Q: What does MACE-MPA-0 (machine-learned potential) give for orthorhombic intermetallic Ta2Mo2Co11Ni (Amm2, orthorhombic) (under biaxial strain of -1.5% in the (001) plane)?
A: The V/N is 11.7 Å³ per atom.

Q: What does PBE give for monoclinic indium gallium aluminum nitride (InGaAlN3) (Cm, monoclinic) (under uniaxial strain of -2.4% in the [100] direction)?
A: The V/N is 12.5 Å³ per atom.

Q: What does PET-OMat-S (machine-learned potential) give for tetragonal PbSnSSe (P4/mmm, tetragonal)?
A: The V/N is 27.6 Å³ per atom.

Task: estimate the PBEsol result for orthorhombic Al2PAs (Pmn21, orthorhombic) (under biaxial strain of +1.6% in the (001) plane).
Answer: V/N 22.2 Å³ per atom

Q: What does bond-order (force field) give for monoclinic Cd8Se3Te5 (Pm, monoclinic) (under uniaxial strain of -1.2% in the [010] direction)?
A: The V/N is 31.3 Å³ per atom.

Q: What does LDA give for rhombohedral intermetallic LaY (R3m, rhombohedral)?
A: The V/N is 32.2 Å³ per atom.

Task: estimate the rigid-ion Morse (force field) result for rhombohedral barium strontium titanium oxide (BaSrTi2O6) (R3m, rhombohedral) (under biaxial strain of -0.75% in the (0001) plane) (remark: doubtful).
Answer: V/N 12.3 Å³ per atom

Task: estimate the PBEsol result for cubic intermetallic LiPdIn2 (Fm-3m, cubic).
Answer: V/N 17.3 Å³ per atom

Q: What does PBEsol give for Mn2PI (P3m1) (remark: not the ground state)?
A: The V/N is 22.7 Å³ per atom.

Q: What does PBEsol give for tetragonal NaH2N (I-4, tetragonal)?
A: The V/N is 12.2 Å³ per atom.
Experiment gives NaH2N (Fddd) a volume of 11.79 Å³/atom (diffraction).

Q: What does LDA give for ScAl3N4 (Pm-3m) (+3% uniaxial strain along [110])?
A: The V/N is 9.1 Å³ per atom.

Q: What does rev-vdW-DF2 give for monoclinic SnGe4SSe4 (C2/m, monoclinic) (under biaxial strain of +1.5% in the (001) plane)?
A: The V/N is 24.1 Å³ per atom.

Task: estimate the MACE-MPA-0 (machine-learned potential) result for monoclinic intermetallic Ni3Au3Sn2 (Pm, monoclinic) (under biaxial strain of +1% in the (001) plane).
Answer: V/N 16.4 Å³ per atom

Task: estimate the PET-OMat-S (machine-learned potential) result for rhombohedral Ir4GeSi3 (R3, rhombohedral).
Answer: V/N 14.0 Å³ per atom

Task: estimate the PBEsol result for Hf2ZrTiO8 (P-42m) (+1.2% biaxial strain in the (001) plane).
Answer: V/N 10.8 Å³ per atom

Task: estimate the Vashishta (force field) result for low cristobalite (SiO2).
Answer: V/N 13.5 Å³ per atom
Measurements on it find a volume of 14.27 Å³/atom (diffraction).

Task: estimate the revPBE+D3(BJ) result for trigonal InAl2Sb2As (P3m1, trigonal).
Answer: V/N 28.3 Å³ per atom

Task: estimate the PBE result for MnCo4Ni3 (P-4m2) (+2% uniaxial strain along [001]).
Answer: V/N 11.2 Å³ per atom

Q: What does PBE give for hexagonal intermetallic HfMn (P-6m2, hexagonal) (remark: not the ground state)?
A: The V/N is 18.3 Å³ per atom.

Q: What does PET-OMAD-S (machine-learned potential) give for hexagonal zirconium cobalt boride (ZrCo3B2) (P6/mmm, hexagonal) (under uniaxial strain of +1% in the [11-20] direction)?
A: The V/N is 10.1 Å³ per atom.
Experimentally, unstrained ZrCo3B2 (P6/mmm) has a volume of 10.39 Å³/atom (diffraction).

Task: estimate the LDA result for B2 YZn.
Answer: V/N 21.0 Å³ per atom
As measured, it has a volume of 22.90 Å³/atom (diffraction).

Q: What does SevenNet-l3i5 (machine-learned potential) give for monoclinic tantalum niobium sulfide (TaNb3S8) (P2/m, monoclinic)?
A: The V/N is 20.3 Å³ per atom.

Q: What does PET-OMAD-S (machine-learned potential) give for tetragonal intermetallic CoAgAl (I4mm, tetragonal) (under uniaxial strain of +1.6% in the [001] direction)?
A: The V/N is 13.4 Å³ per atom.

Task: estimate the revPBE result for tetragonal intermetallic NaSn (P4/mmm, tetragonal).
Answer: V/N 27.9 Å³ per atom
Experimentally, NaSn (I41/acd) has a volume of 29.85 Å³/atom (295 K, diffraction).